## ordered Sn0.5Ge2.5N4 in R-3m, #166
DFT-PBEsol results
calculated widest gap near the Fermi level: 1.318 eV
calculated gap between filled and empty levels: 1.318 eV

## GaBSb2(11-20) surface in P3m1, #156, thickness t = 4.0 Å
optB88-vdW results
ionization potential: 5.21 eV

## ordered Si0.5Sn0.375Ge0.125 in P-43m, #215
DFT-r2SCAN results
shear modulus (Hill average): 45.81 GPa
Young's modulus (Hill average): 112.0 GPa
highest zone-centre vibration of the computed cell: 366.4 cm⁻¹
energy of mixing from SiGe and SiSn in the F-43m structure: 27.43 meV/atom
Poisson's ratio (Hill average): 0.223
Vickers hardness (empirical estimate): 6.917 GPa

## Rh3Pb2Se2 in R-3m, #166, point defect As_Pb (6-fold site), substitution level 1/8
DFT-r2SCAN results
lattice constant a: 5.785 Å
lattice constant c: 14.39 Å
mean distance from the doped site to its 6 nearest neighbours: 2.647 Å
change in volume per atom: -1.249 %

## Bi4Sb2STe8 in C2/m, #12, two-dimensional structure, 1-layer-thick film
r²SCAN+rVV10 results
mean distance to the nearest neighbour: 3.019 Å
height between the outermost atoms: 7.502 Å
lattice constant a: 4.285 Å
lattice constant b: 22.27 Å

## Zn3CdTeSe2S in Cm, #8
Stillinger-Weber (force field) results
bulk modulus: 69 GPa

## In2MoO6 in P42/mnm, #136
DFT-r2SCAN results
calculated band gap: 1.34 eV

## zinc blende InP(1 1 0) surface, thickness t = 12.6 Å
DFT-PBEsol results
electron affinity: 4.36 eV
expt.: electron affinity 4.38 eV (single crystal, (110) face, photoelectric threshold minus gap)

## B20 MnSi(0 0 1) surface, thickness t = 6.7 Å
DFT-PBE results
remark: doubtful: it includes the strain energy of another functional's geometry
surface energy: 2.08 J/m2

## CaGa2P2 in P63/mmc, #194, neutral point defect Ga_P, cell size N_atoms = 30
DFT-PBE results
mean outward shift of the defect site's first shell of neighbours: 0.053 Å
largest shift of a host atom: 0.135 Å

## MnFe2Ni3 in P2/m, #10
DFT-PBEsol results
formation energy: -0.01 eV/atom

## TaWO4 in P-6m2, #187, point defect Sb_Ta, substitution level 1/4
optB88-vdW results
remark: doubtful: it includes the strain energy of another functional's geometry
substitution energy: 6.77 eV

## ilmenite-type LiNbO3(0001) surface, thickness t = 9.2 Å
DFT (LDA) results
surface energy: 0.39 J/m2

## AgCu2AuSn2(1 0 0) surface in I4mm, #107, thickness t = 4.1 Å
DFT-PBEsol results
remark: doubtful
density of states within about 0.2 eV of the Fermi level: 0.495 states/eV per atom

## Sr4MgZnN4 in Cmmm, (100) surface, 10.8 Å film
DFT-r2SCAN results
electron affinity: 2.65 eV

## In2GaP3(0 1 0) surface in Imm2, #44, thickness t = 6.1 Å
HSE06@PBE results
calculated smallest direct gap: 1.628 eV

## GeSi4C4Sn in P3m1, #156, neutral point defect V_Si (site 3 of 4), cell size N_atoms = 30
DFT-r2SCAN results
density of states within about 0.4 eV of the Fermi level: 0.193 states/eV per atom

## ScYSi2O7 in C2, #5, neutral point defect Li_i, cell size N_atoms = 33
AM05 results
remark: doubtful: the moment doesn't fit the electron count, so bands are partly filled on this k-mesh
net spin moment of the cell: 0.792 μB
largest spin moment on one atom: 0.384 μB

## ordered ZnS0.8Se0.2(1 0 0) surface in Imm2, #44, thickness t = 3.8 Å
DFT (LDA) results
remark: doubtful: it includes the strain energy of another functional's geometry
surface energy: 0.51 J/m2

## orthorhombic GeSe, two-dimensional structure, 2-layer stack
rev-vdW-DF2 results
ionization potential: 4.72 eV
expt.: GeSe (orthorhombic (GeS-type, Pnma)): ionisation energy 5.47 eV (photoemission)

## TiMo3N2(0 1 0) surface in Imm2, #44, thickness t = 8.4 Å
PW91 results
calculated band gap: 0.00 eV

## AgBiS(0 1 0) surface in Pnma, #62, thickness t = 4.4 Å
HSEsol results
calculated band gap: 0.85 eV

## ScZr3N in Cmcm
rev-vdW-DF2 results
calculated band gap: 0.00 eV

## In in Fm-3m, (110) surface, 10.1 Å film
DFT-PBE results
work function: 3.80 eV
expt.: In (I4/mmm): work function 4.12 eV